DFT results

Calculations on tetradymite (Bi2Te2S) (R-3m) with r²SCAN+rVV10 yield a calculated width of the largest electronic gap close to EF of 0.579 eV and a calculated HOMO-LUMO gap of 0.579 eV. Measurements on it find a band gap of 0.22 eV (polycrystal, from the Seebeck coefficient against temperature).